| Formula | Symmetry | Case | Functional | Theoretical electronic band gap [eV] | experimental value |
|---|---|---|---|---|---|
| α-PbO2-type SnO2 | Pbcn | -1.5% biaxial strain in the (100) plane | DSH | 4.1 | SnO2 (Pbcn): band gap = 3.74 eV (film, optical transmission) |
| Eu2PBr | R-3m, rhombohedral | [11-20] axis strained uniaxially by +2% | r2SCAN | 0.0 | - |